Computed values

When CsNaS (P4/nmm) is measured, the volume is 30.43 Å³/atom (diffraction). Within r2SCAN, CsNaS (P4/nmm, #129) is found to have a volume per atom of 30.4 Å^3/atom. Within r2SCAN, GaBP₂ (P4̄m2, #115) is found to have a volume per atom of 15.8 Å^3/atom. ordered Ta₁.₅Nb₀.₅O₅ (Pmm2, #25) (+1% (001) biaxial strain) was studied in PET-MAD-S 1.6 (machine-learned potential), where its volume per atom equals 12.6 Å^3/atom. Experimentally, TiH2 (Fm-3m) at ambient pressure has a volume of 7.25 Å³/atom (diffraction). Within PBE, delta-titanium hydride (at a pressure of 1.5 GPa) is found to have a volume per atom of 7.1 Å^3/atom. Within r2SCAN+rVV10, PdTaNbSe₆ (Cm, #8) (+1.5% (001) biaxial strain) is found to have a volume per atom of 22.8 Å^3/atom. Within PET-MAD-S 1.6 (machine-learned potential), Mg₃In₃Si₂ (Pm, #6) (-2.4% (001) biaxial strain) is found to have a volume per atom of 21.8 Å^3/atom. ordered ZnS₀.₈Se₀.₂ (R3m, #160) (under uniaxial strain of -2.25% in the [112̄0] direction) was studied in PET-OMAD-S (machine-learned potential), where its volume per atom equals 19.6 Å^3/atom. ordered In₀.₄Al₀.₆P₀.₄As₀.₆ (Cm, #8) (under uniaxial strain of +2.4% in the [001] direction) was studied in PBE, where its volume per atom equals 24.9 Å^3/atom.